- Cs2RbFeF6 (Fm-3m): r²SCAN maximum site-projected spin moment 4.290 μ_B
- rhombohedral intermetallic TiAgAl2 (R3m, #160): PET-OMat-S (machine-learned potential) E_form -0.07 eV atom⁻¹
- PbSe, sheet, on the lattice of SnSe: RPBE VBM depth below vacuum 4.34 eV
- tetragonal intermetallic SrMnBi2 (P4/nmm, #129): revPBE maximum site-projected spin moment 3.834 μ_B [measured: SrMnBi2 (I4/mmm): ordered moment 3.75 μB (single crystal, for Mn, 10 K, single-crystal neutron diffraction)]
- rhombohedral magnesium mercury selenide MgHgSe2 (R3m, #160): HSE06@PBE calculated energy band gap 1.15 eV
- monoclinic intermetallic AgCu5Sn2 (Pm, #6), +1.5% uniaxial strain along [100]: LDA (VWN) density of states within about 0.2 eV of the Fermi energy 0.264 states/eV per atom
- monoclinic hafnium iron tin germanide HfFe5Sn2Ge2 (Cm, #8), +2% biaxial strain in the (100) plane: PET-OMat-S (machine-learned potential) volume 16.6 Å³ per atom
- orthorhombic titanium tantalum niobium nitride TiTaNbN3 (Imm2, #44), +2.4% biaxial strain in the (010) plane: LDA volume 10.4 Å³ per atom